Calculated properties

calcium nickel germanide CaNi3Ge7 [#167]; GGA-PBE; volume per atom 16.3 A^3/atom
Ge4SSe3 [Pm]; DFT-LDA; calculated energy band gap 0.50 eV [experiment: GeS0.25Se0.75 (alloy, Pnma): band gap = 1.27 eV (nanostructure, diffuse reflectance)]
AuGa intermetallic [#62]; r²SCAN (remark: doubtful: it includes the strain energy of another functional's geometry); enthalpy of formation -0.24 eV/atom
palladium tantalum niobium sulfide PdTaNbS6 [#8]; PBE+D3(BJ); volume per atom 18.5 A^3/atom
lead hafnium tin oxide Pb3HfSn2O9 [#123], external pressure of 5 GPa; HSE06@PBE; calculated smallest valence-to-conduction band gap at the same k-point 3.947 eV
chromium tungsten molybdenum oxide CrWMo2O12 [#44]; PET-MAD-S 1.6 (machine-learned potential) (remark: doubtful: it relaxed to a cell whose proportions differ from the given one's by over 8%; without LO-TO splitting); ω_max(Γ) 1039 1/cm
zirconium niobium titanium oxide ZrNbTi2O8 [#21]; HSE; largest on-site spin moment 0.443 μ_B
CsFeSe2 [Immm], spins alternating (100) planes; GGA-PBE; theoretical density 4.299 g/cc; nearest-neighbor distance averaged over all atoms 2.673 Å
tin platinum sulfide SnPt2S6 [#164]; r²SCAN+rVV10; volume per atom 20.1 A^3/atom
tin nitride SnN [#225]; r²SCAN; density of states N(E) averaged over approximately EF ± 0.2 eV 0.420 states/eV per atom; mean magnitude of the group velocity on the Fermi surface 8.410 10⁵ m/s
thallium gold cobalt fluoride Tl2AuCoF6 [#2]; PBE+U; net spin moment 0.00 μ_B/atom
MoReS4, sheet, +0.5% uniaxial strain in its plane, at right angles to a shortest lattice vector; GGA-PBE; resulting in-plane strain in the transverse direction -0.101 %
Ge2Si4W3 [#42], (010) in-plane biaxial strain of +1.6%, no out-of-plane cell relaxation; TPSS (remark: doubtful); density of states N(E) averaged over approximately EF ± 0.2 eV 0.139 states/eV per atom
hafnium zirconium oxide Hf3Zr2O10 [#139], +3% biaxial strain parallel to (001); GGA-PBEsol; calculated energy band gap 2.93 eV
Li4In2PbSn intermetallic [#166]; SevenNet-l3i5 (machine-learned potential); K0 30 GPa
Mn3Al intermetallic [#139], -1% biaxial strain parallel to (001); GGA-PBE; net spin moment 0.38 μ_B/atom
NiCu3 intermetallic [#166], (0001) in-plane biaxial strain of +1%, no out-of-plane cell relaxation; GGA-PBE; density of states N(E) averaged over approximately EF ± 0.2 eV 0.547 states/eV per atom; mean magnitude of the group velocity on the Fermi surface 5.214 10⁵ m/s; E_strain 1.562 meV atom⁻¹
yttrium gallium aluminum oxide YGaAl2O6 [#155], +1% biaxial strain parallel to (0001); GGA-PBE; volume per atom 10.8 A^3/atom
hcp Sr [#194]; CHGNet 0.3.0 (machine-learned potential); volume per atom 54.8 A^3/atom [experiment: Sr (Fm-3m): volume = 56.32 Å³/atom (diffraction)]
GeSi3TaTi [#5]; GGA-PBE; volume per atom 14.9 A^3/atom
BiClTe [#186]; rVV10 (remark: without LO-TO splitting); ω_max(Γ) 186 1/cm
gallium telluride GaTe, two-dimensional crystal, using the GaSe cell parameters; PBE0@PBE; conduction band minimum below the vacuum level 3.09 eV
rhombohedral KO3I [R3m]; PBE+D3(BJ); calculated energy band gap 2.20 eV [experiment: KO3I (P1): optical gap = 4.02 eV (single crystal, 298 K, optical absorption edge)]
SSb2Te2, two-dimensional crystal, in-plane strain: +1.5%, biaxial; GGA-PBEsol; frequency of the lowest Γ-point optical mode (negative values denote imaginary frequencies) 46.80 1/cm
Ba2TiRuO6 [Fm-3m]; SevenNet-l3i5 (machine-learned potential) (remark: without LO-TO splitting); ω_max(Γ) 672 1/cm
S2Te2WZr [#187]; r²SCAN+rVV10; K0 42 GPa
Mg5ZnO6 [C2/m], +2.4% biaxial strain in the (001) plane; GGA-PBEsol; E_strain 9.544 meV atom⁻¹; ⟨σ∥⟩ (tension positive) 6.664 GPa
PdSSe [#29], uniaxial [010] strain of +1.5%; rev-vdW-DF2; volume per atom 20.4 A^3/atom
MgZn6Se7 [R3m]; PET-MAD-S 1.6+D3(BJ) (machine-learned potential); C44 23.20 GPa
lithium silver chloride Li4AgCl5 [#139]; GGA-PBE; cell length a 3.743 Å; unit-cell parameter c 26.56 Å; theoretical density 2.792 g/cc; nearest-neighbor distance averaged over all atoms 2.537 Å
C2Ge2Si3Zr [#160], external pressure of 16 GPa; r²SCAN; density of states N(E) averaged over approximately EF ± 0.2 eV 0.302 states/eV per atom
SSeW [#8], -1.6% biaxial strain parallel to (100); DFT-LDA (remark: doubtful); average electron effective mass 0.44 m₀